First-principles data

We ran DFT-r2SCAN on beryllium difluoride in I213, #199 and found that its V/N is 14 A^3/atom. In the lab, BeF2 (P6222) shows a volume of 12.43 Å³/atom (diffraction).